Mg2FeH6 in Fm-3m, cubic
functional: GGA-PBEsol
formation energy from the elements: -0.38 eV atom⁻¹
lab value: formation enthalpy = -232 kJ/mol (from the van 't Hoff equation)

Sn3As2 in Pn-3m, cubic, under 0.5 GPa
functional: PET-OMat-S (machine-learned potential)
V/N: 31.1 Å³ per atom

HgS in P6_3mc, hexagonal, starting from P63mc structure 2
functional: Stillinger-Weber (force field)
energy relative to the P63mc (form 1) phase: 0.00 meV per atom

C54 TiSi2, under 2.5 GPa
functional: r2SCAN meta-GGA
electronic density of states near the Fermi level (within about 0.2 eV): 0.337 states/eV per atom

ScAl2 in Fd-3m, cubic, in the ScCo2 lattice
functional: GGA-PBEsol
Poisson's ratio from the Hill-averaged bulk and shear moduli: 0.255
vL (polycrystal): 10.79 km/s
speed of sound (shear waves, polycrystal): 6.194 km/s
elastic Debye temperature θD: 872.1 K

TiMo in Cmmm
functional: r2SCAN meta-GGA
formation energy from the elements: -0.07 eV atom⁻¹

AlGa3As4 in P1, triclinic, Cm-type order, 42% pairs of dissimilar atoms
functional: GFN1-xTB (tight binding)
V/N: 23.4 Å³ per atom

BaLaSn2O6 in R32, rhombohedral
functional: AM05
electronic density of states near the Fermi level (within about 0.2 eV): 0.107 states/eV per atom

Be4AgZn in F-43m
functional: PW91
electronic density of states near the Fermi level (within about 0.2 eV): 0.149 states/eV per atom

LaCo4Si12 in Im-3, cubic
functional: GGA-PBE
a: 8.107 Å

KAg2SbS4 in I-42m, tetragonal
functional: vdW-DF-C09
remark: doubtful: it relaxed to a cell whose proportions differ from the given one's by over 8%
formation energy from the elements: -0.47 eV atom⁻¹

Si5Ge3 in P-43m, cubic
functional: GGA-PBEsol
V/N: 21.1 Å³ per atom

PbO, free-standing 2D crystal, uniaxial ε = +2% along the shortest lattice translation
functional: GGA-PBEsol
a: 4.811 Å
lattice parameter b: 5.445 Å
mean NN distance: 2.225 Å
thickness between the outermost atoms: 2.699 Å
shortest O–neighbor distance in the first coordination shell: 2.225 Å
longest O bond length in the first coordination shell: 2.496 Å

MgZn5Se3Te3 in P3m1
functional: GGA-PBEsol
hole conductivity effective mass (directional harmonic mean): 0.241 mₑ

Hf4Ni7Ge6 in Im-3m, cubic
functional: r2SCAN meta-GGA
a: 7.839 Å
crystallographic density Dx: 10.76 g/cm3
mean NN distance: 2.516 Å
shortest Ni–neighbor distance in the first coordination shell: 2.434 Å
longest Ni bond length in the first coordination shell: 2.476 Å

Ga4AlN5 in I-4m2, tetragonal, +1.5% biaxial strain parallel to (100), zero out-of-plane strain
functional: GGA-PBEsol
average electron effective mass: 0.17 mₑ